Pb3Sb2S4Te2 (R-3m) / rVV10 (remark: without LO-TO splitting) / highest-frequency Γ mode without LO–TO splitting: 229 1/cm
AlN2Sc (P3m1), at 10 GPa / PBEsol (remark: without LO-TO splitting) / highest-frequency Γ mode without LO–TO splitting: 718 1/cm
Au2MgMnN2Pt4 (I4/mmm), with the lattice vectors of MgMnNi4Au2N2 / PBEsol (remark: without LO-TO splitting) / highest-frequency Γ mode without LO–TO splitting: 945 1/cm
AgGaNi2 (P4/mmm) / optB88-vdW (remark: without LO-TO splitting) / highest-frequency Γ mode without LO–TO splitting: 245 1/cm
Al2GaP3 (Imm2), +1% uniaxial strain parallel to [100] / PBEsol (remark: without LO-TO splitting) / highest-frequency Γ mode without LO–TO splitting: 438 1/cm
O10Pb4Zr3 (I4/mmm) / HSE06 (remark: without LO-TO splitting) / highest-frequency Γ mode without LO–TO splitting: 739 1/cm
O5Sr2Zn3 (Immm) / r2SCAN (remark: without LO-TO splitting) / highest-frequency Γ mode without LO–TO splitting: 610 1/cm
LaO4V (I4_1/a), I41/a starting geometry / r2SCAN (remark: without LO-TO splitting) / highest-frequency Γ mode without LO–TO splitting: 850 1/cm; vs observed: LaO4V (monazite, P21/c): highest zone-centre phonon 881 cm⁻¹ (infrared)